First-principles data

Calculations on BaGeO$_2$ in Cmcm, orthorhombic with hybrid DFT (HSE06) yield a formation energy of -2.15 eV per atom.

With DFT (r2SCAN), we obtain for Zr2VMo5N3 in P4/mmm a formation energy of -0.87 eV per atom.

Calculations on Li$_2$TaO$_3$ in Ama2, orthorhombic with DFT (r2SCAN) yield a formation energy of -2.66 eV per atom.

Calculations on LiMnP in Pnma with DFT (r2SCAN) yield a formation energy of -0.73 eV per atom.

With DFT (r2SCAN), we obtain for CaB$_2$TeO$_6$ in P2$_1$/c, monoclinic a formation energy of -2.34 eV per atom.

Calculations on Mg3Mn2N4 in Cm with DFT (r2SCAN) yield a formation energy of -0.75 eV per atom.

Calculations on marcasite-type FeSe$_2$ with DFT (r2SCAN) yield a formation energy of -0.30 eV per atom. As measured, FeSe2 (Pnnm) has a formation enthalpy of -108.7 kJ/mol (powder, 298.15 K, assessed thermochemical data).

With r2SCAN+rVV10, we obtain for Be$_2$CON$_2$ in P6$_3$cm, hexagonal a formation energy of -1.42 eV per atom.